In the lab, ZnSnAs2 (I-42d) shows a = 5.851, c = 11.703 Å (experimental value quoted from earlier work).
Q: What does DFT-HSE06 give for chalcopyrite ZnSnAs2 (space group I-42d)?
A: The lattice constant a is 5.885 Å and the lattice constant c is 11.785 Å.

Task: estimate the DFT-r2SCAN result for Sr-122 (space group I4/mmm).
Answer: cohesive energy 4.02 eV per atom

In the lab, TiF3 (R-3c) shows a volume of 14.53 Å³/atom (diffraction).
Q: What does PET-OMATPES (a learned potential that was trained on r2SCAN), at its own relaxed structure and not DFT's give for rhombohedral titanium trifluoride (space group R-3c) (remark: in space group Pm-3m)?
A: The volume is 15.2 Å³ per atom.

Experimentally, HgGa2Se4 (I-4) has a = 5.715, c = 10.78 Å (defect chalcopyrite, 298 K).
Q: What does DFT-PBE give for defect chalcopyrite mercury gallium selenide?
A: The lattice constant a is 5.867 Å and the lattice constant c is 11.018 Å.